Crystal; Symmetry; Case; Theory; Volume [A^3/atom]; measured
Zr2TiS3Se3; R3; [11-20] axis strained uniaxially by +1%; rev-vdW-DF2; 22.8; -
InAl4NAs4; R3m; -; GFN1-xTB (tight binding); 20.6; -
TaVNi8; Pmmm; -; SG4; 11.3; -
Al3Ga3N3P2As; P1; -; DFT-PBEsol; 15.3; -
As2O3; P6_3mc; -; PET-OMAD-S (machine-learned potential); 12.4; As2O3 (P21/c): volume = 16.56 Å³/atom (diffraction)
NaAu3ZrTe4; P-42m; -; DFT-r2SCAN; 30.6; -
FeCoNi2B4; Pm; +1.5% uniaxial strain along [100]; DFT-r2SCAN; 7.8; -
Si2Ge3; R3m; at 3 GPa; DFT-HSE06; 20.9; -
CoNi5Al2; I4/mmm; -; PET-OMat-S (machine-learned potential); 11.3; -
PtS; P4_2/m; -; DFT-PBEsol; 16.8; PtS (P42/mmc): volume = 18.36 Å³/atom (diffraction)
AlRhH6; R-3m; -; DFT-r2SCAN; 6.7; -
MnFeCoNi; I-4m2; under 3 GPa; DFT (LDA); 9.9; -
Cs2PbCl4; C2/m; -; WC; 33.7; -
CaInI3; R3m; -; DFT-HSE06; 48.3; -
SiO2; Fd-3m; -; DFT (LDA); 16.8; volume = 15.04 Å³/atom (diffraction)
R-Nb2O5; C2/m; +2% biaxial strain in the (010) plane; DFT-HSE06; 14.2; unstrained Nb2O5 (C2/m): volume = 14.64 Å³/atom (diffraction)
Sc2Ge2O7; C2/m; at 9 GPa; MACE-MPA-0+D3(BJ) (machine-learned potential); 12.0; -
CoIn4Cu5; P3m1; -; DFT-PBEsol; 16.4; -
PbHg2S2Se; Cmc2_1; -; DFT-HSE06; 29.9; -
Ti3Te; Pm-3n; -; r2SCAN+SOC; 17.4; -
Ta4CrW3N4; I4mm; -1.5% biaxial strain in the (001) plane; MACE-MPA-0 (machine-learned potential); 11.9; -
Pd2Cu3Au3; P2/m; -; EAM (force field); 14.7; -
Nb6Cr; C2/m; +2% equibiaxial strain in (010); DFT-r2SCAN; 17.3; -
ordered Sn0.5Ge1.5C3; Imm2; -; PET-MAD-S 1.6 (machine-learned potential); 11.4; -